Calculated properties

crystal  symmetry  system  theory  result  experimental value
MnP-type PdSi  Pnma  -  r²SCAN  a 5.569 Å; cell length b 3.454 Å; unit cell dimension c 6.139 Å; mass density 7.565 g cm⁻³; mean NN distance 2.437 Å; shortest center-to-vertex distance in the Si coordination polyhedron 2.437 Å  a = 5.617, b = 3.391, c = 6.153 Å (diffraction, on the paper's own axes), density = 7.62 g/cm³ (MnP type, X-ray density)
TaMo5Ir2  P-4m2, tetragonal  -  r²SCAN  mean density of states in a window of roughly ±0.2 eV centred on EF 1.017 states/eV per atom  -
Zr2MoPt  Fm-3m, cubic  -  PET-OMAD-S (machine-learned potential)  lowest optical phonon frequency at Γ (imaginary shown as negative) 140.6 cm⁻¹  -
CsH2I  Pmmn, orthorhombic  -  optB88-vdW  average volume per atom 30.3 Å3/atom  -
CaMg2AsP  P3m1, trigonal  3/3 superlattice  PET-MAD-S 1.6 (machine-learned potential)  formation enthalpy -1.14 eV atom⁻¹  -
Ag2Ga2S3Te  C2, monoclinic  -  GGA-PBEsol  electron band mass 0.10 m0  -
Na2Mg2Si2O7  P-31m, trigonal  -  HSE  theoretical smallest valence-to-conduction band gap at the same k-point 5.816 eV  -
Ti6AuAs2  P-62m  -  PET-OMat-S (machine-learned potential)  elastic modulus C44 65.97 GPa; νH 0.320; polycrystalline longitudinal elastic wave velocity vl 5.434 km/s; transverse elastic wave velocity in the polycrystal 2.799 km/s; Debye temperature from elastic constants 364.4 K  -